| compound | symmetry | system | functional | result | lab value |
|---|---|---|---|---|---|
| Tl2InTiCl6 | R-3 | I substituting for Cl, 1 in 18 | r²SCAN | lattice constant a 7.938 Å; lattice constant c 16.70 Å; mean distance from the doped site to its nearest neighbour 2.940 Å; change in volume per atom 3.087 % | - |
| D022 NbPd3 | - | Li substituting for Pd (Li_Pd) (site 1 of 2), 3.7% Li | r²SCAN | lattice constant a 3.909 Å; lattice constant c 7.970 Å; mean distance from the doped site to its 12 nearest neighbours 2.765 Å; change in volume per atom -0.278 % | - |
| Ge9Si7 | P3m1 | In substituting for Ge (site 6 of 9), 1 in 27 | r²SCAN | lattice constant a 3.927 Å; lattice constant c 25.95 Å; mean distance from the doped site to its 4 nearest neighbours 2.556 Å; change in volume per atom 0.779 % | - |
| SnGaF5 | C2/c, No. 15 | Bi substituting for Sn (Bi_Sn), 1 in 4 | GGA-PBEsol | lattice constant a 8.593 Å; lattice constant b 6.957 Å; lattice constant c 7.404 Å; mean distance from the doped site to its 4 nearest neighbours 2.294 Å; change in volume per atom -2.014 % | - |
| MgCu2In | - | (110) slab, about 11 Å thick | GGA-PBEsol | lattice constant a 4.433 Å; lattice constant b 6.269 Å; mean distance to the nearest neighbour 2.666 Å; height between the outermost atoms 9.365 Å | - |
| Se2F | P1 | Cl substituting for Se (site 4 of 4), 4.17% Cl | r2SCAN+D3(BJ) | lattice constant a 4.823 Å; lattice constant b 5.547 Å; lattice constant c 6.197 Å; mean distance from the doped site to its 2 nearest neighbours 2.704 Å; change in volume per atom 1.197 % | - |
| WMo3Se4Te4 | Pmm2, No. 25 | Ta substituting for Mo (Ta_Mo) (site 3 of 3), 1 in 6 | r2SCAN+rVV10 | lattice constant a 3.451 Å; lattice constant b 13.70 Å; lattice constant c 5.950 Å; mean distance from the doped site to its 6 nearest neighbours 2.686 Å; change in volume per atom 0.703 % | - |
| SrCaNI | R3m, No. 160 | - | r²SCAN | lattice constant a 3.907 Å; lattice constant c 22.55 Å | - |
| Ru4Au5 | I4/mmm | - | GGA-PBEsol | lattice constant a 8.471 Å; lattice constant c 3.869 Å; density 16.62 g/cm³; mean distance to the nearest neighbour 2.635 Å; mean distance from Au to its 12 nearest neighbours 2.833 Å | - |
| Nb3Au | Pm-3n, No. 223 | W substituting for Nb (W_Nb), 1 in 24 | r²SCAN | lattice constant a 5.209 Å; mean distance from the doped site to its 14 nearest neighbours 3.006 Å; change in volume per atom -0.442 % | - |
| IrPTe | Pbca, No. 61 | - | HSE | lattice constant a 6.034 Å; lattice constant b 6.059 Å; lattice constant c 12.21 Å; density 10.44 g/cm³; mean distance to the nearest neighbour 2.415 Å; shortest distance between two atoms 2.369 Å | - |
| RbAuHgS2 | P-1, No. 2 | - | GGA-PBEsol | lattice constant a 5.728 Å; lattice constant b 6.899 Å; lattice constant c 7.252 Å | - |
| Ba2MgAl2As4 | P-1, No. 2 | - | r²SCAN | lattice constant a 4.058 Å; lattice constant b 7.593 Å; lattice constant c 8.199 Å | - |
| Hg2SeTe | P3m1, No. 156 | Br substituting for Te (Br_Te) (site 1 of 3), 1 in 9 | r²SCAN | lattice constant a 4.538 Å; lattice constant c 22.11 Å; mean distance from the doped site to its 4 nearest neighbours 3.076 Å; change in volume per atom 0.806 % | - |
| SnGe3Si | R3m | Ga substituting for Sn (site 1 of 2), 1 in 6 | r²SCAN | lattice constant a 4.066 Å; lattice constant c 50.40 Å; mean distance from the doped site to its 4 nearest neighbours 2.424 Å; change in volume per atom -1.875 % | - |
| Sr3Ta2O7 | I4/mmm, No. 139 | Bi substituting for Ta (Bi_Ta), 1 in 4 | r²SCAN | lattice constant a 4.097 Å; lattice constant c 21.08 Å; mean distance from the doped site to its 6 nearest neighbours 2.305 Å; change in volume per atom 5.777 % | - |
| Zr2Sn | Pnma, No. 62 | - | r²SCAN | lattice constant a 6.002 Å; lattice constant b 4.841 Å; lattice constant c 9.225 Å; density 7.462 g/cm³; mean distance to the nearest neighbour 3.007 Å; shortest distance between two atoms 3.003 Å | - |
| rhombohedral LaGaO3 | R-3c, No. 167 | - | HSE | lattice constant a 5.526 Å; lattice constant c 13.32 Å; density 7.258 g/cm³; mean distance to the nearest neighbour 2.062 Å; mean distance from La to its 3 nearest neighbours 2.409 Å | a = 5.579, c = 13.54 Å (high-temperature, LaAlO3 type, high-temperature phase, hexagonal axes); LaGaO3 (perovskite, Pnma): density 7.208 g/cm³ (from unit-cell volume) |
| Ru7Rh2Pt5 | P3m1, No. 156 | Fe substituting for Rh (Fe_Rh) (next to 3 Pt, 6 Rh and 3 Ru), 16.7% Fe | r²SCAN | lattice constant a 2.726 Å; lattice constant c 30.89 Å; mean distance from the doped site to its 12 nearest neighbours 2.691 Å; change in volume per atom -0.211 % | - |
| AgZn2AlO4 | Fmm2, No. 42 | - | HSE | lattice constant a 6.817 Å; lattice constant b 6.818 Å; lattice constant c 8.457 Å; density 5.570 g/cm³; mean distance to the nearest neighbour 1.896 Å; mean distance from Al to its 4 nearest neighbours 1.768 Å | - |
| CoNi2CuAl4 | P4mm, No. 99 | - | r²SCAN | lattice constant a 2.883 Å; lattice constant c 11.50 Å | - |
| MgCN2 | I-42d, No. 122 | - | HSE | lattice constant a 9.038 Å; lattice constant c 5.505 Å; density 1.900 g/cm³; mean distance to the nearest neighbour 1.426 Å; shortest distance between two atoms 1.219 Å | - |
| PuO | R-3m, No. 166 | - | GGA-PBEsol | lattice constant a 3.376 Å; lattice constant c 8.557 Å | - |
| Hf3NbMo2N6 | R3 | Ta substituting for Nb, 1 in 4 | r²SCAN | lattice constant a 5.158 Å; lattice constant c 17.33 Å; mean distance from the doped site to its 6 nearest neighbours 2.211 Å; change in volume per atom -0.033 % | - |
| B3N2As | R32, No. 155 | O substituting for N (O_N) (site 2 of 2), 6.25% O | r2SCAN+D3(BJ) | lattice constant a 4.398 Å; lattice constant c 28.37 Å; mean distance from the doped site to its 3 nearest neighbours 1.459 Å; change in volume per atom -0.378 % | - |
| RhCo4 | I4/mmm | - | GGA-PBEsol | lattice constant a 2.540 Å; lattice constant c 17.31 Å; density 10.07 g/cm³; mean distance to the nearest neighbour 2.453 Å; shortest distance between two atoms 2.431 Å | - |
| Cd3Hg2Se2Te3 | Cm, No. 8 | Sb substituting for Te (Sb_Te) (next to 4 Cd), 1 in 9 | r²SCAN | lattice constant a 7.807 Å; lattice constant b 4.515 Å; lattice constant c 18.75 Å; mean distance from the doped site to its 4 nearest neighbours 2.754 Å; change in volume per atom -0.358 % | - |
| InAlBP3 | P3m1 | Ge substituting for P (next to 1 B), 1 in 27 | r²SCAN | lattice constant a 3.746 Å; lattice constant c 9.511 Å; mean distance from the doped site to its nearest neighbour 2.031 Å; change in volume per atom 0.309 % | - |
| AuAgCuIn | P3m1, No. 156 | - | r²SCAN | lattice constant a 3.031 Å; lattice constant c 8.788 Å | - |
| PtSiSb | Pbca, No. 61 | - | r²SCAN | lattice constant a 6.357 Å; lattice constant b 6.375 Å; lattice constant c 11.55 Å | a = 6.313, b = 6.335, c = 11.395 Å (diffraction, on the paper's own axes) |
| Sc3SbTe2 | C2/c, No. 15 | - | r²SCAN | lattice constant a 7.223 Å; lattice constant b 12.50 Å; lattice constant c 7.229 Å; density 5.525 g/cm³; mean distance to the nearest neighbour 2.907 Å; β of the conventional cell 109.6 ° | - |
| NiCu6Zn | P4/mmm, No. 123 | - | r²SCAN | lattice constant a 5.077 Å; lattice constant c 3.569 Å | - |